{"compound": "ThAgTlSe3", "space_group": "Cmcm", "method": "r²SCAN+rVV10", "first moment of the normalized thallium partial phonon density of states [cm^-1]": 36, "first moment of the normalized silver partial phonon density of states [cm^-1]": 87, "first moment of the normalized thorium partial phonon density of states [cm^-1]": 96, "first moment of the normalized selenium partial phonon density of states [cm^-1]": 133}
{"compound": "CrN2", "space_group": "P-6m2", "system": "absolute temperature 600 K", "method": "r²SCAN", "median free path of the heat carriers [nm]": 54, "median group velocity of heat-carrying phonons [km s⁻¹]": 6.1, "median heat-carrier lifetime [ps]": 8.2}
{"compound": "ordered AgGaTe1.5S0.5", "space_group": "C2", "system": "electron transport", "method": "HSE06 + SOC", "maximum power factor divided by relaxation time at 300 K [×10¹⁰ W/(m K² s)]": 1.4, "maximum power factor divided by relaxation time at 600 K [×10¹⁰ W/(m K² s)]": 4.7, "maximum power factor divided by relaxation time at 900 K [×10¹⁰ W/(m K² s)]": 13}
{"compound": "MoSrF6", "space_group": "R-3", "method": "r²SCAN+U", "computed E_g [eV]": 1.92}
{"compound": "antifluorite Li2O", "lab value": "electronic permittivity 2.68 (infrared reflectivity), refractive index 1.644 (antifluorite (C1), at 589 nm)", "method": "HSE06", "optical dielectric constant": 2.69, "refr. index": 1.64, "birefringence": 0.000, "reflectance in the transparent region below the gap": 0.059, "electronic polarizability [Å³ per formula unit]": 2.06}
{"compound": "Ca2CdTeO6", "space_group": "P21/c", "method": "r²SCAN", "static dielectric constant": 15.1}
{"compound": "NbAlO4", "space_group": "Pbcn", "method": "r²SCAN", "first-neighbor distance r(Al–O) [angstrom]": 1.88, "first-neighbor distance r(Nb–O) [angstrom]": 1.91}
{"compound": "α-HC(NH2)2SnI3", "space_group": "Amm2", "method": "r²SCAN", "remark": "has imaginary modes", "most negative vibrational frequency of the lattice [cm^-1]": -153, "phonon cutoff frequency [cm^-1]": 3633, "highest long-wavelength LO phonon frequency ω_LO [cm^-1]": 3633}
{"compound": "ErSF", "space_group": "P4/nmm", "system": "at 300 K", "method": "r²SCAN", "a-axis κ_ph within one 100 nm crystallite [W/mK]": 4.0, "intragrain lattice thermal conductivity along b for a grain size of 100 nm [W/mK]": 4.0, "lattice contribution to the thermal conductivity along c within one grain of size 100 nm [W/mK]": 2.8}
{"compound": "ScBi2O4F", "space_group": "P4/mmm", "method": "r²SCAN", "remark": "has imaginary modes; without LO-TO splitting", "top zone-centre optical mode [cm^-1]": 592}
{"compound": "Ca5Sb3F", "space_group": "I4/mcm", "system": "absolute temperature 300 K", "method": "r²SCAN+rVV10", "phononic part of the thermal conductivity for heat flow along the crystallographic a axis [W/mK]": 1.2, "b-axis lattice thermal conductivity [W/mK]": 1.2, "c-axis phonon thermal conductivity k_ph [W/mK]": 1.4}
{"compound": "V2O5", "space_group": "C2/m", "method": "r²SCAN+rVV10", "mean onsite force constant of the vanadium atoms [N/m]": 626, "mean onsite force constant of the oxygen atoms [N/m]": 268}
{"compound": "Rb2KYF6", "space_group": "P21/c", "method": "r²SCAN", "optical dielectric constant": 2.00, "ε_ionic": 5.57, "refr. index": 1.41, "birefringence": 0.005, "reflectance in the transparent region below the gap": 0.029, "electronic polarizability [Å³ per formula unit]": 11.7}
{"compound": "IrSnCuS4", "space_group": "Imma", "method": "r²SCAN", "rms displacement of Cu along the a axis at 298 K [angstrom]": 0.125, "RMS atomic displacement (Cu, b axis, 298 K) [angstrom]": 0.099, "Cu c-axis RMS displacement at 298 K [angstrom]": 0.108, "rms displacement of Sn along the a axis at 298 K [angstrom]": 0.075, "RMS atomic displacement (Sn, b axis, 298 K) [angstrom]": 0.083, "Sn c-axis RMS displacement at 298 K [angstrom]": 0.074}
{"compound": "ZnCu2SiTe3S", "space_group": "Cm", "method": "r²SCAN", "vibrational free energy F_vib at T = 50 K [meV/atom]": 30, "vibrational free energy F_vib at T = 100 K [meV/atom]": 25, "vibrational free energy F_vib at T = 200 K [meV/atom]": 3, "vibrational free energy F_vib at T = 298 K [meV/atom]": -30, "vibrational free energy F_vib at T = 600 K [meV/atom]": -172, "vibrational free energy F_vib at T = 1000 K [meV/atom]": -421}
{"compound": "La2BaSe4", "space_group": "Cmcm", "system": "absolute temperature 600 K", "method": "r²SCAN+rVV10", "upper cut-off frequency enclosing 50% of the integrated spectral thermal conductivity κ(ω) for 100 nm grains [cm^-1]": 59, "upper cut-off frequency enclosing 90% of the integrated spectral thermal conductivity κ(ω) for 100 nm grains [cm^-1]": 156}